* NaRh2P2 (space group Pnma): r²SCAN+rVV10 crystallographic density D_x 5.26 g/cm3, formation energy ΔE_cp relative to the most competing phases 57 meV atom⁻¹, cohesive energy (E_coh) 4.69 eV atom⁻¹, total density of states (TDOS) at E_F 0.28 per eV per atom
* Mo2NiO7 (space group R-3, no. 148): DFT (PBE) heat of formation -1.7 eV atom⁻¹
* rock-salt strontium oxide (space group Fm-3m, no. 225): DFT (PBE) theoretical min. direct gap 3.43 eV; vs experimental value: smallest direct gap = 5.79 eV (NaCl structure, 2 K, at X)
* RuKO3 (space group R-3, no. 148): r2SCAN meta-GGA crystallographic density D_x 4.29 g/cm3, formation energy ΔE_cp relative to the most competing phases 13 meV atom⁻¹, cohesive energy (E_coh) 4.53 eV atom⁻¹
* AlNi3Si (space group Pnma, no. 62): DFT (PBE) average volume per atom 12 A^3/atom
* γ-indium monoselenide: r2SCAN meta-GGA incompressibility 19 GPa; vs experimental value: bulk modulus = 35 GPa (3-layer polytype, ultrasonic measurement)
* NaHfI5 (space group C2/m): r2SCAN meta-GGA crystallographic density D_x 4.70 g/cm3, formation energy ΔE_cp relative to the most competing phases 9 meV atom⁻¹, cohesive energy (E_coh) 3.13 eV atom⁻¹
* Pt2Ti7B10 (space group Cmmm, no. 65): DFT (PBE) modulus of rigidity (G) 183 GPa, Young modulus 435 GPa